Calculated properties

* LiCaBi [Pnma], (100) surface, 7.7 Å film: MACE-MPA-0 (machine-learned potential) γ_surf 0.76 J/m^2
* cubic MgHf3N4 [No. 221], neutral magnesium monovacancy, 32-atom cell: rev-vdW-DF2 (remark: doubtful) N(E) within ~0.4 eV of E_F 0.127 states/eV per atom
* orthorhombic Ti2Ru [No. 63], (010) facet, 6.6 Å film: r²SCAN N(E) within ~0.2 eV of E_F 1.360 states/eV per atom
* V3SiC [Pnma], (001) surface, 5.6 Å film: HSE calculated electronic band gap 0.00 eV
* VPt2Pd6 [Fmmm], (100) surface, 3.8 Å film: GGA-PBEsol γ_surf 2.08 J/m^2
* tetragonal WPt8 [No. 139], palladium dopant on a platinum site (next to 10 Pt and 2 W), 1 in 24: HSE N(E) within ~0.4 eV of E_F 0.614 states/eV per atom
* tetragonal ScNbPd14 [No. 123], neutral palladium monovacancy (site 1 of 5), 32-atom cell: GGA-PBEsol N(E) within ~0.4 eV of E_F 1.038 states/eV per atom
* trigonal Ta2TiSiC4 [No. 156]: GGA-PBEsol ΔE_f -0.02 eV per atom
* UAs [Pm-3m], (110) surface, 14.6 Å film: r2SCAN+SOC magnetization M 1.43 μ_B/atom
* ZnIrF6 [R-3], neutral Cu interstitial, 32-atom cell, from the pure elements: vdW-DF (remark: doubtful: it includes the strain energy of another functional's geometry) formation energy 0.56 eV
* Sc2NiAl4Si2, (001)-oriented film, about 9 Å thick (on the ordered crystal's own axes), with Hf for the outermost Sc: TM calculated electronic band gap 0.00 eV
* 3R-AgInO2: HSE calculated widest DOS gap near the Fermi level E_F 1.620 eV, calculated energy separation between the highest filled and lowest empty states 1.620 eV; vs experiment: optical gap 2.1 eV (from a Tauc plot, at an unstated temperature, by diffuse reflectance, on a powder)
* monoclinic CoNiCu4 [No. 8], (010) facet, 7.4 Å film: EAM (force field) γ_surf 1.83 J/m^2
* tetragonal YAg2GaAl [No. 129]: r²SCAN volume per atom 19.7 Å³/atom
* BaCoNiP2, (100)-oriented film, about 8 Å thick, with Sr for the outermost Ba: r²SCAN workfunction 3.90 eV
* BaMgAuZn [R3m]: r²SCAN volume per atom 27.4 Å³/atom
* CsNa2TaS4 [I-42m]: MACE-MPA-0 (machine-learned potential) Voigt–Reuss–Hill shear modulus 9.28 GPa, Young's modulus E in the Hill approximation 24.30 GPa, single-crystal elastic constant C11 41.04 GPa, single-crystal elastic constant C12 17.95 GPa, single-crystal elastic constant C13 14.53 GPa, single-crystal elastic constant C33 23.78 GPa
* L12 Fe3Pt [Pm-3m], In substituting for Fe, 1 in 24: BEEF-vdW (remark: doubtful) net μ_spin per cell 62.42 Bohr magnetons
* tetragonal Ba8Ca [No. 139], (100) facet, 12.8 Å film: HSE12s workfunction 2.33 eV
* rhombohedral CaNiO3 [No. 167]: DFT-LDA (remark: doubtful: it includes the strain energy of another functional's geometry) ΔE_f -1.88 eV per atom
* tetragonal PbZnO2 [No. 99], two-dimensional crystal, 1 layer: r2SCAN+rVV10 cleaving energy 0.34 J/m^2
* hexagonal GeSb4Te7 [P-3m1], Y substituting for Sb (site 1 of 2), 1 in 12: HSE (remark: doubtful: it includes the strain energy of another functional's geometry) ΔE_sub -3.82 eV
* monoclinic Mg3Ga2GeO8 [No. 8], neutral gallium monovacancy (site 1 of 2), 28-atom cell, from the pure elements: r2SCAN+D3(BJ)-ATM formation energy 9.34 eV
* monoclinic TeS [No. 5]: evGW0@r2SCAN calculated electronic band gap 1.34 eV
* hexagonal HfMo2N3 [No. 182], (10-10) facet, 13.0 Å film: r2SCAN+SOC calculated electronic band gap 0.00 eV
* tetragonal Pd8Al [No. 139]: GGA-PBEsol (remark: without LO-TO splitting) maximum zone-center phonon frequency (no LO-TO splitting) 236 cm^-1
* Cd2HgS2Se [Cmc21]: r2SCAN+SOC electron effective mass 0.09 m₀
* tetragonal Ti2Mn2Ir2ZnAl [No. 115], neutral titanium monovacancy (site 2 of 2), 32-atom cell, from the pure elements: r2SCAN+rVV10 (remark: doubtful: it includes the strain energy of another functional's geometry) formation energy 0.59 eV
* tetragonal W2Rh9Zn [No. 123], cobalt dopant on a rhodium site (site 4 of 4), 11.1% Co: HSE N(E) within ~0.4 eV of E_F 0.479 states/eV per atom
* rhombohedral ordered Sr0.375Ca0.625 [No. 166], neutral strontium monovacancy (next to 3 Ca and 9 Sr), 32-atom cell: r²SCAN mean outward NN displacement Δr around the defect -0.006 Å, max. displacement of host atoms 0.070 Å
* BaY3Ru, (001) film, about 13 Å thick (on the ordered crystal's own axes): r²SCAN N(E) within ~0.2 eV of E_F 0.997 states/eV per atom
* rhombohedral Al7P6Sb [No. 146]: r²SCAN unit-cell parameter a 10.42 Å, lattice constant c 9.652 Å